DFT results

Experiment gives ZnS0.2Se0.8 (P63mc) a band gap of 2.84 eV (nanostructure, UV-vis absorption edge). Within HSE06, Zn5SSe4 (space group R3m) is found to have a theoretical band gap of 2.5 eV.